Calculated properties

When YIn5N6 in P-3m1 is calculated with LDA, the lowest ω_opt(Γ) (< 0 if imaginary) is 64.18 cm-1. When Sc4YN5 in C2/m is calculated with PET-MAD-S 1.6 (machine-learned potential), the lowest ω_opt(Γ) (< 0 if imaginary) is 175.5 cm-1. We ran GGA-PBEsol on cubic ZnS (-2% uniaxial strain along [111]) and found that its lowest ω_opt(Γ) (< 0 if imaginary) is 283.5 cm-1. When CoNiSi4 in P4/mmm (+2% uniaxial strain along [001], other dimensions held) is calculated with GFN1-xTB (tight binding), the lowest ω_opt(Γ) (< 0 if imaginary) is -31.90 cm-1. When MoHfCN in I-4m2 is calculated with SevenNet-0 (machine-learned potential), the lowest ω_opt(Γ) (< 0 if imaginary) is 69.49 cm-1. We ran GGA-PBEsol on inverse perovskite Ca3PbO (+2% uniaxial strain along [110]) and found that its lowest ω_opt(Γ) (< 0 if imaginary) is 95.37 cm-1. We ran GGA-PBEsol on AlB2-type VB2 (+0.8% uniaxial strain along [1-100]) and found that its lowest ω_opt(Γ) (< 0 if imaginary) is 475.2 cm-1. When ordered Sn0.25Ge0.25Si0.5O2 in Immm is calculated with GGA-PBEsol, the lowest ω_opt(Γ) (< 0 if imaginary) is 132.4 cm-1, the average high-frequency dielectric constant is 3.995 and the orientationally averaged refractive index in the long-wavelength limit is 1.999. We ran SevenNet-l3i5 (machine-learned potential) on ordered CdS0.5Se0.5 in P3m1 (+1.5% biaxial strain in the (0001) plane) and found that its lowest ω_opt(Γ) (< 0 if imaginary) is 39.34 cm-1. We ran GGA-PBEsol on ordered InGa0.5Al0.5O3 in P-6m2 and found that its lowest ω_opt(Γ) (< 0 if imaginary) is 87.41 cm-1, its average high-frequency dielectric constant is 4.233, its orientationally averaged refractive index in the long-wavelength limit is 2.057 and its Δn (n_e − n_o) is -0.022. When HfSiO4 in Cmmm (+4.5% shear strain between [010] and [100]) is calculated with GGA-PBEsol, the lowest ω_opt(Γ) (< 0 if imaginary) is 148.6 cm-1 and the average high-frequency dielectric constant is 4.330. In experiments on unstrained HfSiO4 (phase not stated), the electronic permittivity is 3.8. When NaMgAs in P4/nmm (+2.4% biaxial strain in the (001) plane, other dimensions held) is calculated with SevenNet-0+D3(BJ) (machine-learned potential), the lowest ω_opt(Γ) (< 0 if imaginary) is 82.40 cm-1. We ran MACE-MPA-0 (machine-learned potential) on InAu7O4 in C2/m (remark: doubtful: it relaxed to a cell whose proportions differ from the given one's by over 8%) and found that its lowest ω_opt(Γ) (< 0 if imaginary) is -33.87 cm-1. When Eu4HgSnS6 in P-3m1 is calculated with PET-OMat-S (machine-learned potential), the lowest ω_opt(Γ) (< 0 if imaginary) is 18.74 cm-1. We ran GGA-PBE on otavite (CdCO3) in R-3c (-3.6% biaxial strain in the (10-10) plane) and found that its lowest ω_opt(Γ) (< 0 if imaginary) is 80.17 cm-1, its average high-frequency dielectric constant is 3.350 and its orientationally averaged refractive index in the long-wavelength limit is 1.830. Measurements on unstrained CdCO3 (R-3c) find a refractive index of 1.83 (at 589 nm, in the basal plane, tabulated mineral optical data). When ordered In0.5Ga0.5O in P-6m2 is calculated with PBE+D3(BJ), the lowest ω_opt(Γ) (< 0 if imaginary) is 47.03 cm-1.